| Crystal | Symmetry | System | Method | Average volume per atom [Å³ per atom] | experiment |
|---|---|---|---|---|---|
| AlB3N4 | P-43m | -0.5% uniaxial strain along [110] | PBEsol | 6.9 | - |
| AlN (aluminium nitride) | P4₂/mnm | at 12 GPa | r2SCAN | 10.2 | AlN (P63mc) at ambient pressure: volume 10.43 Å³/atom (diffraction) |
| YInGe₂O₇ | C2 | - | PBEsol | 13.4 | - |
| Sc₄GeO₈ | C2/m | - | SevenNet-l3i5 (machine-learned potential) | 12.4 | - |
| Hf2N2O | I4/mmm | - | PBEsol | 17.1 | - |
| Rb₂ZrF₄Cl₂ | C2/m | - | r2SCAN | 22.5 | - |
| NbFeCoSi | F-43m | - | r2SCAN | 12.4 | - |
| Ni₃AuIn₈ | Pm-3m | - | OFR2 | 20.2 | - |